Calculated properties

Compound & Symmetry & Case & experiment & Functional & Remark & Result \\
\hline
PtNiTe2 & R3m, #160 & +2.25% (0001) biaxial strain & - & optB88-vdW & - & volume 23 Å³/atom \\
MgZn3O4 & P3m1 & +0.8% uniaxial strain along [1-100] & - & PET-OMAD-S+D3(BJ) (machine-learned potential) & - & energy relative to the unstrained cell 0.238 meV/atom; uniaxial stress, positive in tension 0.855 GPa \\
4H-SiC & - & at 10 GPa & SiC (3-layer polytype, F-43m) at ambient pressure: highest zone-centre phonon 795 cm⁻¹ (Raman) & Tersoff (force field) & without LO-TO splitting & highest zone-center phonon frequency 1024 cm-1 \\
LuScO3 & P3m1 & - & - & DFT-PBEsol & - & computed band gap 3.5 eV \\